{"compound": "CdS", "space_group": "P63mc", "method": "DFT (PBE)", "reciprocal of the direction-averaged inverse hole effective mass [m_e]": 0.308, "experiment": "CdS (wurtzite, P63mc): hole mass = 0.8 m_e"}
{"compound": "3C-carborundum", "method": "r2SCAN meta-GGA", "volume per atom [Å³/atom]": 10.3, "experiment": "volume = 10.35 Å³/atom (diffraction)"}
{"compound": "Ge₃Si₇", "space_group": "#160", "method": "DFT (PBE)", "computed band gap Eg [eV]": 0.37, "experiment": "Si0.7Ge0.3 (alloy, amorphous): optical gap = 1.5 eV (film, hydrogenated (a-SiGe:H), Tauc plot)"}
{"compound": "HfCo₂NiSi₄", "space_group": "#6", "method": "DFT (PBE)", "volume per atom [Å³/atom]": 13.4}
{"compound": "Li₃SrAlTe₄", "space_group": "#215", "method": "DFT-LDA", "CBM effective mass [m_e]": 0.30}
{"compound": "HfSiC2", "space_group": "P63mc", "method": "DFT (PBE)", "CBM effective mass [m_e]": 0.34}
{"compound": "AuC6", "space_group": "P6/mmm", "system": "at 12 GPa", "method": "DFT (PBEsol)", "dilatation ΔV/V [%]": -16.50}
{"compound": "Ti2Ga", "space_group": "P63/mmc", "system": "at 5 GPa", "method": "DFT-LDA", "dilatation ΔV/V [%]": -3.270}